1. Ta2Te3 in C2/m, #12: rev-vdW-DF2 volume 26 Å³/atom [measured: volume 25.83 Å³/atom (diffraction)]
2. Ca2ZrS2Se2 in I4/mmm, #139: PBEsol volume 25 Å³/atom
3. FePdNi in Cmcm, #63: PBEsol volume 12 Å³/atom
4. CuAl2-type AgIn2, -0.75% strain applied along the [001] axis: HSE06 volume 23 Å³/atom [measured: unstrained AgIn2 (I4/mcm): volume 22.17 Å³/atom (diffraction)]
5. Cu2GaBSe4 in Ama2, #40: PBEsol volume 19 Å³/atom
6. In4Ga3P3As4 in R3m, #160, pressure: 1.5 GPa: PET-OMat-S (machine-learned potential) volume 25 Å³/atom
7. germanium in Im-3m, #229: WC volume 18 Å³/atom [measured: Ge (Fd-3m): volume 22.63 Å³/atom (298 K, diffraction)]
8. Y6ScGaN8 in P2/m, #10: PBEsol volume 13 Å³/atom